DFT results

## baddeleyite-type TaNO
HSE06@PBE results
calculated band gap E_g: 3.3 eV
experimental value: band gap 2.37 eV (powder, optical)

## TaNbN2 (P-3m1), neutral Nb vacancy, 32-atom cell
GGA-PBEsol results
N(E) within ~0.4 eV of E_F: 0.279 states/eV per atom

## rutile titania(100) slab, 9.2 Å thick film
HSEsol results
calculated E_g (direct): 3.966 eV
experimental value: bulk TiO2 (rutile, P42/mnm): smallest direct gap 3.2 eV

## Zn2SnGeO6 (R3), neutral Sn_Zn (site 2 of 2), 40-atom supercell, referenced to the pure elements
GGA-PBEsol results
energy of formation: 2.2 eV

## Pd2GeSi (Pmn21), (100) surface, 5.2 Å film
GGA-PBE results
work function Φ: 4.4 eV

## AlGaAs2 (Cm)
revPBE+D3(BJ) results
calculated width of the largest electronic gap close to E_F: 0.989 eV
calculated energy of the lowest unoccupied state relative to the highest occupied state: 0.989 eV

## beta-cristobalite silicon dioxide(110) slab (I-42d), 8.8 Å thick film
GGA-PBEsol results
specific surface energy: 2.0 J/m^2
experimental value: SiO2 (amorphous): mean surface energy 0.259 J/m² (296 K, heat of solution)

## AlIn (R-3m), Si substituting for In, 1 in 16
GGA-PBEsol results
remark: doubtful: it includes the strain energy of another functional's geometry
ΔE_sub: 0.4 eV

## TaSiAs(100) slab (P4/nmm), 7.0 Å thick film
rVV10 results
calculated band gap E_g: 0.0 eV

## Cs2SnBr2I4(110) slab (Imm2), 19.8 Å thick film
GGA-PBEsol results
conduction band minimum below the vacuum level: 5.2 eV

## NiNbO4 (P2/c)
HSE results
calculated band gap E_g: 1.6 eV

## Rb2SnF6 (P-3m1), (11-20) surface, 9.3 Å film
RPBE results
calculated E_g (direct): 4.993 eV

## In2Ga2AlP5(010) slab (Cm), 4.0 Å thick film
HSE06@PBE results
calculated E_g (direct): 2.787 eV

## ferroelectric orthorhombic hafnia(100) slab, 10.6 Å thick film
GGA-PBE results
conduction band minimum below the vacuum level: 2.9 eV
experimental value: HfO2 (phase not stated): electron affinity 2.7 eV

## SnSSe (P3m1), sheet, 3 layers
LDA results
calculated E_g (direct): 0.908 eV

## wurtzite indium(III) phosphide(11-20) slab (P63mc), 6.2 Å thick film
GGA-PBEsol results
ionization energy: 5.5 eV
experimental value: InP (phase not stated): ionisation energy 5.69 eV (photothreshold)